Computed values

When ZrNBr (space group Pmmn) (-1.6% biaxial strain in the (001) plane) is calculated with r2SCAN+D3(BJ), the a is 3.553 angstrom, the lattice parameter b is 4.039 angstrom, the c is 8.819 angstrom, the calculated density is 4.859 g/cm3, the average nearest-neighbor distance ⟨d_NN⟩ is 2.328 angstrom and the minimum first-shell distance around Zr is 2.118 angstrom. When ZrNBr (Pmmn) is measured, a = 4.116, b = 3.581, c = 8.701 Å (on the paper's own axes).
When Al4PAs3 (space group Pmm2) (+3% biaxial strain in the (001) plane, other dimensions held) is calculated with HSE06@PBE, the computed band-gap energy is 2.02 eV.
When W2Mo2SSe7 (space group Cm) (-1.5% biaxial strain in the (100) plane) is calculated with GFN1-xTB (tight binding), the harmonic mean of the directional hole effective masses is 0.822 m₀, the elastic strain energy is 4.949 meV atom⁻¹ and the avg. in-plane stress (+ = tension) is -2.829 GPa.
When cubic Cu2SnO4 (space group Fd-3m) is calculated with GGA-PBEsol, the electronic DOS in a window of about ±0.4 eV centered on the Fermi energy is 0.580 states/eV per atom, the spin polarization near E_F is -70.04 % and the largest local spin magnetic moment μ_spin is 0.623 μB.